L12 NbRh3
functional: B3LYP
elastic stiffness c33: 409 GPa
elastic stiffness c44: 171 GPa
elastic stiffness c66: 171 GPa

Na3MoO4Cl [P4/nmm]
functional: MS2
enthalpy of formation: -2.06 eV/atom

cubic Laves phase LaAl2 [Fd-3m]
functional: optB88-vdW
bulk modulus: 67 GPa
measured: bulk modulus = 69 GPa

M'-YTaO4 [P2/c], on the r2SCAN structure
functional: PBEsol with ACBN0's U's
calculated bandgap: 5.67 eV
measured: optical gap = 5.1 eV (at an unstated temperature, from absorption and luminescence, on a powder)

millerite (NiS) [R3m]
functional: PBEsol
spin contribution to the Ni magnetic moment: 0.00 μ_B
measured: NiS (hexagonal, P63/mmc): ordered moment = 1.7 μB (for Ni, neutron diffraction)

layered LiVO2 [R-3m]
functional: r²SCAN+D4
compressional wave velocity v_p: 7.65 km s⁻¹
shear wave velocity: 4.52 km s⁻¹
Debye temperature: 719 K

LuN [Fm-3m], on the r2SCAN structure
functional: r²SCANh
calculated smallest valence-to-conduction band separation at the same k-point: 1.54 eV
measured: smallest direct gap = 1.6 eV (optical interband edge)

B1 GdN
functional: LDA
volume: 14.5 Å3/atom
measured: volume = 15.62 Å³/atom (diffraction)

CaTaO2N [Pmc21]
functional: HSE06, corrected for spin-orbit coupling
calculated bandgap: 2.71 eV
measured: CaTaO2N (perovskite, Pnma): optical gap = 2.4 eV (powder, 298 K, diffuse reflectance onset)

Ba [Im-3m]
functional: r2SCAN
volume: 65.2 Å3/atom
measured: volume = 63.44 Å³/atom (300 K, diffraction)

TlBiS2 [R-3m]
functional: OFR2
calculated bandgap: 0.44 eV
measured: band gap = 0.4 eV

pyrophanite (MnTiO3) [R-3]
functional: vdW-DF3-opt2
spin contribution to the Mn magnetic moment: 3.86 μ_B
measured: ordered moment = 4.55 μB (for Mn, at 4.2 K, by neutron diffraction)

beta-Na2S2
functional: r²SCAN0
calculated smallest valence-to-conduction band separation at the same k-point: 3.32 eV

cyanospinel K2Hg(CN)4
functional: PBE0
volume: 24.5 Å3/atom
measured: volume = 23.61 Å³/atom (diffraction)

chalcopyrite ZnSnAs2 [I-42d]
functional: r²SCAN0
modulus of elasticity in shear (isotropic): 38.6 GPa
tensile modulus (isotropic): 97.2 GPa
polycrystalline Poisson's ratio ν: 0.258
elastic stiffness c11: 101 GPa
elastic stiffness c12: 49.6 GPa
elastic stiffness c13: 49.7 GPa
measured: Young's modulus = 98 GPa

Mn15Si26 [I-42d]
functional: rev-vdW-DF2
magnetic moment: 0.00 μ_B/atom

Na2Ti3O7 [P21/m]
functional: r²SCAN+D4
volume: 12.0 Å3/atom
measured: volume = 12.16 Å³/atom (diffraction)

Tl2Cu2SnS4 [Ibam]
functional: MS2
volume: 22.6 Å3/atom
measured: volume = 22.58 Å³/atom (175 K, diffraction)

rhombohedral perovskite PrAlO3
functional: PBEsol
volume: 10.7 Å3/atom
measured: volume = 10.78 Å³/atom (diffraction)

K4Nb2S11 [Pca2_1]
functional: PBEsol
volume: 25.5 Å3/atom
measured: volume = 25.87 Å³/atom (293 K, diffraction)

rhombohedral Bi2Te3 [R-3m], on the r2SCAN+rVV10 structure
functional: r2SCAN
optical permittivity ε_opt: 24.2
measured: electronic permittivity = 50 (along c)

Heusler Co2VGa
functional: PBE+D3
magnetic moment: 0.50 μ_B/atom
measured: saturation moment per atom = 0.487 μB (L2_1)

Co3Sn2S2 [R-3m]
functional: r²SCAN+rVV10
magnetic moment: 0.14 μ_B/atom
measured: saturation moment per atom = 0.1286 μB (single crystal, 2 K, SQUID magnetometry)

ZrSeS [P3m1], after r2SCAN+rVV10 structural relaxation
functional: G₀W₀@r²SCAN
calculated bandgap: 1.60 eV
measured: ZrSeS (alloy, P-3m1): band gap = 1.32 eV (optical absorption)